[r2SCAN+D3(BJ)] hexagonal TaWSe₄ in P-6m2: cell volume per atom = 21.3 Å³ per atom
[BLYP] CoCuSi4 in R-3m: cell volume per atom = 14.7 Å³ per atom
[PBEsol+D3(BJ)] orthorhombic LuGaSn in Imma, at 3 GPa: electronic DOS in a window of about ±0.2 eV centered on the Fermi energy = 0.458 states/eV per atom
[PET-OMat-S (machine-learned potential)] monoclinic Co₂Ag₃Cu in P2/m, +2.25% shear strain between [100] and [010]: strain energy per atom = 0.915 meV per atom, σ_shear = 0.878 GPa
[GW (G0W0 from PBEsol)] orthorhombic HfSnO₄ in Cmmm, -1.2% uniaxial strain along [100]: calculated lowest direct band-gap energy E_dir = 4.070 eV
[DFT (PBE)] monoclinic IrPdGeSi in Pm, +2.4% biaxial strain in the (100) plane: electronic DOS in a window of about ±0.2 eV centered on the Fermi energy = 0.163 states/eV per atom
[DFT (PBEsol)] hexagonal Zr₂AlN in P6₃/mmc, +0.8% biaxial strain in the (0001) plane: perpendicular strain ε⊥ along the (0001) normal = -0.592 %
[DFT (PBE)] FeB-type HfSi in Pnma, +0.5% uniaxial strain along [100]: unit-cell parameter a = 6.932 Å, b = 3.784 Å, c-axis length = 5.241 Å, ρ = 9.982 g/cm3, average distance from each atom to its closest neighbor = 2.589 Å, minimum first-shell distance around Hf = 2.708 Å [measured: HfSi (Pnma): a = 6.889, b = 3.772, c = 5.223 Å (diffraction, on the paper's own axes); unstrained HfSi (FeB type, Pnma): density = 10.27 g/cm³]
[PET-MAD-S 1.6+D3(BJ) (machine-learned potential)] tetragonal YInN₂ in P4/nmm, -0.8% uniaxial strain along [110]: cell volume per atom = 13.5 Å³ per atom
[DFT (PBEsol)] Zr3NbO8 in Pmmm: E_f = -3.24 eV atom⁻¹
[DFT (PBEsol)] orthorhombic CoAuGeSi in Pmn2₁, -1.2% biaxial strain in the (010) plane: electronic DOS in a window of about ±0.2 eV centered on the Fermi energy = 0.366 states/eV per atom, strain energy per atom = 2.584 meV per atom, average in-plane stress (σxx + σyy)/2 (tensile > 0) = -2.280 GPa
[GLLB-SC] monoclinic ordered W₀.₅Mo₀.₅S₁.₇₅Se₀.₂₅ in Pm: electron effective mass m* = 0.65 m_e